cubic Mn₃SnC in Pm3̄m, chlorine incorporated on the carbon sublattice, 1 in 7
functional: PBEsol
lattice constant a: 3.873 Å
mean distance from the doped site to its 6 nearest neighbours: 2.058 Å
change in volume per atom: 2.568 %

cubic GdCu₄In in F4̄3m, neutral indium monovacancy, 24-atom cell, from the pure elements
functional: r2SCAN
formation energy: 1.91 eV

BaMgF4 in Cmc21, Cl substituting for F (site 3 of 4), 6.25% Cl
functional: N12-SX
calculated widest gap near the Fermi level: 7.926 eV
calculated gap between filled and empty levels: 7.926 eV
lab value: undoped BaMgF4 (Cmc21): optical gap 9.5 eV (absorption onset from transmission and excitation spectra)

tetragonal Ba₄CaF₁₀ in I4/m, neutral calcium-on-barium antisite, 30-atom cell, from the pure elements
functional: HSE06
formation energy: 0.33 eV

rhombohedral Hf₃TiAl₈ in R3m, zirconium incorporated on the hafnium sublattice (next to 12 Al, 1 Hf and 3 Ti), 1 in 12
functional: TM
remark: doubtful: it includes the strain energy of another functional's geometry
substitution energy: -0.29 eV

tetragonal InP (indium phosphide) in P4₂/mnm, (100) slab, 17.9 Å film
functional: HSE12s
ionization potential: 5.74 eV
lab value: InP (F-43m): ionisation energy 5.65 eV ((100) face, cleaned and annealed surface, UV photoemission)

tetragonal Zr₄AuGe(101) slab in P4/mcc, 6.3 Å film
functional: r2SCAN
work function: 3.51 eV

hexagonal Au₂In₃(0001) slab in P6₃/mmc, 19.9 Å film
functional: r²SCAN+D3(BJ)
remark: doubtful
density of states within about 0.2 eV of the Fermi level: 0.415 states/eV per atom

NaBeP in P63/mmc, (11-20) surface, 7.3 Å film
functional: r2SCAN
ionization potential: 4.79 eV

tetragonal ScTi₂PtN in I4/mcm, neutral scandium monovacancy, 30-atom cell, from the pure elements
functional: PBEsol
formation energy: 4.09 eV

rhombohedral NaBa₃RuO₆ in R3̄c, potassium incorporated on the barium sublattice, 1 in 12
functional: DD-RSH-CAM
remark: not the ground state
calculated widest gap near the Fermi level: 2.601 eV
calculated gap between filled and empty levels: 0.378 eV
net spin moment of the cell: 11 μB
largest spin moment on one atom: 1.996 μB

tetragonal SrNb₅O₈ in P4/m, zirconium incorporated on the niobium sublattice (4-fold site), 1 in 10
functional: r²SCAN+SOC
remark: doubtful: the average over energy may be far from the value at the Fermi level itself, and can even change the other way
density of states within about 0.4 eV of the Fermi level: 0.199 states/eV per atom

orthorhombic HgZn₂S₂Te(100) slab in Imm2, 4.0 Å film
functional: HSE06
surface energy: 0.19 J/m2

tetragonal ScGe (scandium monogermanide) in I4₁/amd
functional: r2SCAN
volume: 19.1 Å³/atom

trigonal Zr₂PtS₆ in P3̄m1, vanadium incorporated on the platinum sublattice, 1 in 4
functional: r²SCAN+D3(BJ)
lattice constant a: 3.614 Å
lattice constant c: 16.91 Å
mean distance from the doped site to its 6 nearest neighbours: 2.423 Å
change in volume per atom: -0.079 %

tetragonal HfIr₅Al₄ in P4/mmm, silver incorporated on the iridium sublattice (13-fold site), 1 in 20
functional: BEEF-vdW
density of states within about 0.4 eV of the Fermi level: 0.239 states/eV per atom

SrBiAsO5 in P-1, Cl substituting for O (site 5 of 5), 1 in 30
functional: r2SCAN
lattice constant a: 5.934 Å
lattice constant b: 7.151 Å
lattice constant c: 7.267 Å
mean distance from the doped site to its nearest neighbour: 2.663 Å
change in volume per atom: 4.911 %

zircon-type lutetium orthovanadate in I4₁/amd, gold incorporated on the vanadium sublattice, 1 in 8
functional: HSE06
remark: doubtful: two programs disagree under PBEsol
substitution energy: 13.47 eV

cubic LaPt in Fm3̄m
functional: WC
density of states within about 0.2 eV of the Fermi level: 0.525 states/eV per atom
mean Fermi velocity: 6.978 10⁵ m/s

tetragonal MgRh₂NiC in P4/mmm, silver incorporated on the rhodium sublattice, 1 in 12
functional: MS-PBEl
remark: doubtful: it includes the strain energy of another functional's geometry
substitution energy: 1.79 eV

tetragonal VWFe₂(110) slab in P4/mmm, 7.8 Å film
functional: PBEsol
surface energy: 3.30 J/m2

hcp magnesium in P6₃/mmc
functional: LDA
density of states within about 0.4 eV of the Fermi level: 0.349 states/eV per atom

TaCrGe in P-62m, (10-10) surface, 5.8 Å film
functional: PBEsol+DMFT
largest lasting moment of a d shell in the paramagnet: 2.455 μB
largest instantaneous moment of a d shell: 3.032 μB

rhombohedral Ca₂Rh₃Ni in R3̄m, neutral hydrogen interstitial, 24-atom cell
functional: HSE06
density of states within about 0.4 eV of the Fermi level: 0.504 states/eV per atom